formula & space group & case & theory & remark & volume per atom [A^3/atom] & lab value \\
\hline
MnZn & Pm-3m & - & PBEsol & - & 12.7 & volume = 14.47 Å³/atom (diffraction) \\
half-Heusler MgCuSb & F-43m & +0.75% biaxial strain in the (001) plane & PBE & - & 20.5 & unstrained MgCuSb (F-43m): volume = 19.55 Å³/atom (diffraction) \\
trigonal In2GaP3 & P3m1, no. 156 & biaxially strained by +1% in the (0001) plane & PBEsol & - & 23.9 & - \\
TaW2CN2 & Amm2 & - & PBE & - & 10.6 & - \\
monoclinic PtNi7Si8 & Cm, no. 8 & pressurized to 7.5 GPa & MACE-MPA-0 (machine-learned potential) & - & 12.0 & - \\
cubic Ba2YNbO6 (BYNO) & Fm-3m, no. 225 & biaxially strained by -1.5% in the (110) plane & PBE & - & 15.1 & unstrained Ba2YNbO6 (Fm-3m): volume = 14.99 Å³/atom (diffraction) \\
trigonal ordered ZnS0.875Se0.125 & P3m1, no. 156 & biaxially strained by -1.5% in the (0001) plane & MACE-MPA-0 (machine-learned potential) & - & 20.2 & - \\
fluorite-type CoSi2 & Fm-3m & -3% biaxial strain in the (001) plane & PBEsol & - & 12.3 & unstrained CoSi2 (Fm-3m): volume = 12.87 Å³/atom (diffraction) \\
monoclinic ordered Ga0.25Al0.75P0.25As0.75 & Cm, no. 8 & [010] axis strained uniaxially by -0.8% & PET-MAD-S 1.6 (machine-learned potential) & - & 22.2 & - \\
cubic LaPd3Se4 & Pm-3n, no. 223 & biaxially strained by -1.5% in the (110) plane & PET-MAD-S 1.6 (machine-learned potential) & - & 21.8 & - \\
tetragonal SnSeN2S & I-4m2, no. 119 & [110] axis strained uniaxially by +1% & PBEsol & - & 15.5 & - \\
cubic ZrPt & Pm-3m, no. 221 & - & r2SCAN & - & 18.7 & volume = 18.13 Å³/atom (diffraction) \\
BiHF2 & P4/mmm & - & PBEsol & - & 21.9 & - \\
rhombohedral ordered Mg0.5Hg0.5S & R3m, no. 160 & biaxially strained by +1.5% in the (0001) plane & PET-MAD-S 1.6 (machine-learned potential) & - & 24.8 & - \\
InAlPAs & Pmm2 & - & PBEsol & - & 24.0 & - \\
trigonal NaBiTeSe & P3m1, no. 156 & P3m1-ordered, unlike-pair fraction 33% & PBE & - & 38.8 & - \\
LaYAl2S6 & R32 & - & PBEsol & - & 19.5 & - \\
cubic P2O3 (phosphorus trioxide) & Fd-3m, no. 227 & - & r2SCAN+D4 & - & 16.6 & P2O3 (P21/m): volume = 16.60 Å³/atom (diffraction) \\
trigonal Ge3C & P3m1, no. 156 & - & MACE-MPA-0 (machine-learned potential) & - & 17.3 & - \\
ZrNbN2 & P4/mmm & +1.5% uniaxial strain along [100] & PET-MAD-S 1.6 (machine-learned potential) & - & 11.5 & - \\
monoclinic InAlO3 & C2/m, no. 12 & - & MACE-MPA-0 (machine-learned potential) & - & 11.2 & - \\
trigonal PtMoS2Te2 & P3m1, no. 156 & - & rVV10 & - & 22.6 & - \\
rhombohedral ordered Sn0.4375Si0.5625 & R3m, no. 160 & biaxially strained by -1.5% in the (0001) plane & GFN1-xTB (tight binding) & - & 26.0 & - \\
trigonal HfTi2W3N6 & P3m1, no. 156 & biaxially strained by -2% in the (0001) plane & PBEsol & - & 9.7 & - \\
orthorhombic TiV2WN4 & Pmm2, no. 25 & - & PBE & - & 9.3 & - \\
trigonal ordered W0.5Mo0.5S0.5Se1.5 & P3m1, no. 156 & [11-20] axis strained uniaxially by +1.6% & PBE+D3(BJ) & - & 19.4 & - \\
trigonal ordered Ga0.5In0.5N & P3m1, no. 156 & - & GFN1-xTB (tight binding) & - & 15.0 & - \\
AlSb (aluminum antimonide) & - & - & PBEsol & - & 29.3 & volume = 28.86 Å³/atom (diffraction) \\
monoclinic Ge2Bi2Te5 & Cm, no. 8 & - & PBEsol & - & 31.3 & - \\
MgZnO2 & Cm & +3% biaxial strain in the (001) plane & PET-OMat-S+D3(BJ) (machine-learned potential) & - & 12.3 & - \\
tetragonal Sr2FeTaO6 & P4/mmm, no. 123 & [100] axis strained uniaxially by +1.6% & PBEsol & doubtful & 12.4 & unstrained Sr2FeTaO6 (P21/c): volume = 12.57 Å³/atom (diffraction) \\
hexagonal ordered W0.5Mo0.5Se2 & P-6m2, no. 187 & biaxially strained by +3.6% in the (0001) plane & PBE+D3(BJ) & - & 21.0 & - \\